Compound; Space group; Case; Theory; Remark; Result; observed
GaAl3SbAs3; Amm2; -; DFT (r2SCAN); -; conduction-band effective mass 0.09 m_e; -
Ga4TeSe3; P3m1; Al substituting for Ga (site 2 of 4), 1 in 16; SevenNet-0+D3(BJ) (machine-learned potential); -; energy of substitution 0.0 eV; -
CoNiCu; I4mm; -; DFT (PBE); -; net magnetic moment μ 0.7 μB/atom; -
Bi2ZrWO8; C2; neutral Bi vacancy (V_Bi) (site 2 of 2), 24-atom cell, from the pure elements; DFT (PBEsol); doubtful; formation enthalpy 6.9 eV; -
TaNbCl8; C2; -; DFT (LDA); -; conduction-band effective mass 2.08 m_e; -
Ca3GeS; Pnma; -; DFT (LDA); doubtful: it includes the strain energy of another functional's geometry; enthalpy of formation -1.3 eV per atom; -
ZrTiO4; Pmn21; -; HSE06+D3(BJ); -; calculated lowest direct band-gap energy E_dir 5.065 eV; ZrTiO4 (alloy, Pbcn): band gap = 3.65 eV (diffuse reflectance at room temperature)
AlB2-type hafnium diboride(11-20) surface; P6/mmm; 9.4 Å film; vdW-DF; -; density of states within about 0.2 eV of the Fermi energy 0.479 states/eV per atom; -
rock-salt lanthanum monosulfide(001) surface; Fm-3m; 14.5 Å film; DFT (PBEsol); -; workfunction 2.3 eV; LaS (phase not stated): work function = 3.73 eV (1500 K, thermionic emission)
LiNbO3-type magnesium metasilicate; -; neutral Si vacancy (V_Si), 40-atom cell, from the pure elements; DFT (r2SCAN); -; formation enthalpy 13.9 eV; -
MnBi2Se2Te2; P1; I dopant on a Se site (I_Se) (next to 3 Bi), 1 in 8; SevenNet-0+D3(BJ) (machine-learned potential); -; energy of substitution -0.2 eV; -
half-Heusler TaFeSb; F-43m; (110) surface, 6.3 Å film; SCAN; doubtful: it includes the strain energy of another functional's geometry; E_surf 2.4 J m⁻²; -